Simulation summary

SevenNet-0+D3(BJ) (machine-learned potential) gives HfZr<sub>3</sub>Br<sub>8</sub> (space group No. 160) a volume of 25.6 Å³ per atom.
HSE06+D3(BJ) predicts that InGaTe<sub>2</sub> (space group No. 156) (+2.4% biaxial strain in the (0001) plane) has a volume of 32.1 Å³ per atom.
PET-MAD-S 1.6 (machine-learned potential) predicts that K<sub>2</sub>ThSnS<sub>4</sub> (space group No. 10) has a volume of 28.0 Å³ per atom.
r²SCAN gives Ti<sub>3</sub>MoN<sub>2</sub> (space group No. 44) a volume of 12.4 Å³ per atom.
DFT-LDA gives IrIn<sub>2</sub> (space group No. 140) a volume of 19.2 Å³ per atom.
In experiments on SnO2 (P42/mnm), the volume is 11.92 Å³/atom (diffraction). SevenNet-0 (machine-learned potential) gives SnO<sub>2</sub> (space group No. 62) a volume of 12.2 Å³ per atom.
r²SCAN predicts that K<sub>2</sub>ZnGeCl<sub>6</sub> (space group No. 146) (-1.5% biaxial strain in the (10-10) plane) has a volume of 31.4 Å³ per atom.
PET-OMat-S (machine-learned potential) gives AuCu<sub>2</sub>Sn (space group No. 38) a volume of 16.5 Å³ per atom.
GGA-PBEsol predicts that Sn<sub>3</sub>Pb<sub>3</sub>S<sub>2</sub>Se<sub>4</sub> (space group No. 5) has a volume of 26.4 Å³ per atom.
HSE12s predicts that Co<sub>2</sub>AlSi<sub>2</sub> (space group No. 164) (+0.75% biaxial strain in the (10-10) plane) has a volume of 11.8 Å³ per atom.
LAK gives Ga<sub>3</sub>BN<sub>2</sub>P<sub>2</sub> (space group No. 115) a volume of 13.8 Å³ per atom.
r²SCAN predicts that Ti2NbSi3 (space group P-6m2) has a volume of 15.2 Å³ per atom.
DFT-LDA predicts that Ti<sub>2</sub>GeN (space group No. 166) has a volume of 12.4 Å³ per atom.
HISS predicts that BaSrSbI (space group No. 160) has a volume of 43.1 Å³ per atom.
HSE predicts that NaLiSe<sub>2</sub> (space group No. 187) has a volume of 23.3 Å³ per atom.
r2SCAN-L predicts that CaLuNO (space group No. 51) has a volume of 16.1 Å³ per atom.
In experiments on unstrained Ta2O5 (Pmmm), the volume is 12.73 Å³/atom (diffraction). r2SCAN+D3(BJ)-ATM+SOC predicts that Ta<sub>2</sub>O<sub>5</sub> (space group No. 12) (-1% biaxial strain in the (100) plane) has a volume of 16.7 Å³ per atom.
r²SCAN gives HgZn<sub>3</sub>S<sub>3</sub>Te (space group No. 160) a volume of 23.0 Å³ per atom.
HSE predicts that Nb<sub>2</sub>GaC MAX phase (space group No. 194) (+0.75% biaxial strain in the (0001) plane) has a volume of 14.4 Å³ per atom.
r2SCAN+rVV10 predicts that MnCo<sub>4</sub>Ga<sub>3</sub> (space group No. 166) has a volume of 11.5 Å³ per atom.
HSE predicts that CdMg<sub>3</sub>SeTe<sub>3</sub> (space group No. 160) (at 2 GPa) has a volume of 30.9 Å³ per atom.
SCAN gives Mo<sub>2</sub>IrSi<sub>3</sub> (space group No. 123) (+3% biaxial strain in the (110) plane) a volume of 13.6 Å³ per atom.
WC predicts that YInS<sub>2</sub> (space group No. 166) has a volume of 24.6 Å³ per atom.
r2SCAN+D3(BJ) predicts that 4H-SnS<sub>2</sub> has a volume of 23.0 Å³ per atom.
r²SCAN gives In<sub>5</sub>NAs<sub>3</sub>Sb (space group No. 160) a volume of 27.0 Å³ per atom.
Experiment gives MgO (Fm-3m) a volume of 9.34 Å³/atom (296 K, diffraction). r²SCAN predicts that wurtzite MgO (space group No. 186) has a volume of 11.8 Å³ per atom.
HSE predicts that VCu (space group No. 123) has a volume of 12.4 Å³ per atom.
MACE-MPA-0 (machine-learned potential) gives LaGa<sub>2</sub>Ge<sub>2</sub> (space group No. 164) a volume of 23.0 Å³ per atom.
PET-OMat-S (machine-learned potential) predicts that Y<sub>3</sub>IrZn<sub>2</sub>Al<sub>3</sub> (space group No. 189) has a volume of 20.1 Å³ per atom.
r²SCAN gives Al<sub>5</sub>N<sub>2</sub>As<sub>3</sub> (space group No. 160) (at 3 GPa) a volume of 16.9 Å³ per atom.
DFT-LDA predicts that MgSc2SnO6 (space group R3) has a volume of 11.2 Å³ per atom.
HSE gives Zr<sub>3</sub>GeSn<sub>2</sub> (space group No. 156) a volume of 25.4 Å³ per atom.